tetragonal PtMn (P4/mmm) was studied in GGA-PBEsol (remark: doubtful: the run may have ended in a false, metastable or unconverged electronic or spin state), where its volume per atom equals 14.0 Å³/atom. Measurements on it find a volume of 14.66 Å³/atom (diffraction).
Within r²SCAN, orthorhombic Au5Si (Amm2) is found to have a volume per atom of 17.3 Å³/atom.